First-principles data

trigonal LiLuMn3O8 (space group P3m1, No. 156) by PBE+U → atomic volume 10.8 Å³ per atom
tetragonal Ag2PbGeSe4 (space group I-4, No. 82), -1% uniaxial strain along [110] by MACE-MPA-0 (machine-learned potential) → atomic volume 29.8 Å³ per atom
trigonal HgAs2O6 (space group P-31m, No. 162) by DFT-PBE → atomic volume 12.1 Å³ per atom [observed: volume = 11.28 Å³/atom (293 K, diffraction)]
orthorhombic SiC (space group Pmma, No. 51) by DFT-PBE → atomic volume 10.7 Å³ per atom [observed: SiC (24-layer polytype, R3m): volume = 10.37 Å³/atom (diffraction)]
cubic SrZrO3 (space group Pm-3m) by DFT-r2SCAN → atomic volume 14.3 Å³ per atom [observed: SrZrO3 (Pnma): volume = 13.79 Å³/atom (diffraction)]
trigonal Li2FeP2S6 (space group P312, No. 149), +0.5% biaxial strain in the (0001) plane by DFT-PBEsol → atomic volume 18.1 Å³ per atom
hexagonal LaPt5 (space group P6/mmm, No. 191) by DFT-r2SCAN → atomic volume 18.7 Å³ per atom [observed: volume = 18.42 Å³/atom (diffraction)]
FePtPdNi (space group Pmmm), at 4 GPa by EAM (force field) → atomic volume 12.6 Å³ per atom